formula, symmetry, case, functional, remark, result, expt.
MoO2V, R-3m, -, SevenNet-l3i5 (machine-learned potential), -, lowest optical phonon frequency at Γ (imaginary shown as negative) -305.0 cm-1, -
GaNiSc2, P4/mmm, -, GGA-PBEsol, -, "in-plane ρ_0 × λ (⊥ c) 12.33 10⁻¹⁶ Ω m²; Poisson's ratio ν_H in the Hill approximation 0.302; speed of sound (longitudinal, polycrystalline) 5.470 km s⁻¹; polycrystalline transverse sound velocity 2.916 km s⁻¹; Debye temperature (elastic) 379.3 K", -
O3PbZr, R-3, -, mBEEF, doubtful: it relaxed to a cell whose proportions differ from the given one's by over 8%, enthalpy of formation -2.71 eV per atom, -
Br2S2Zr, C2/m, "+2% biaxial strain in the (001) plane, other dimensions held", PBE0-1/3, -, calculated band gap 3.68 eV, -
Si8TaW3, P4/mmm, -, PET-OMAD-S (machine-learned potential), -, cell volume per atom 13.6 A^3/atom, -
Cu2Ru3W, P4/mmm, -, PET-OMAD-S (machine-learned potential), -, B_0 241 GPa, -
AlAuBaGa2, Imm2, -, HSE, -, cell volume per atom 22.7 A^3/atom, -
BaGe3Pd, I4mm, at 2 GPa, optB88-vdW, -, calculated band gap 0.00 eV, -
Al5As4In2P3, R3m, -4.5% uniaxial strain along [0001], GGA-PBEsol, without LO-TO splitting, maximum zone-center phonon frequency (no LO-TO splitting) 464 cm-1, -
C2N2Ti3V, P4mm, -, GGA-PBEsol, -, enthalpy of formation -1.33 eV per atom, -
Al3Ga2N5, I4/mmm, -, DD-r2SCANH, -, calculated band gap 3.86 eV, "Al3Ga2N5 (alloy, P63mc): band gap 5.0 eV (film, 10 K, band-edge photoluminescence peak)"
CsKBr2, R-3m, -, HSE06+BSE, -, E_b^exc of the direct-exciton ground state 0.880 eV; excitation energy of the lowest-lying bright excitonic state 4.520 eV; BSE refractive index at 589 nm 1.802, -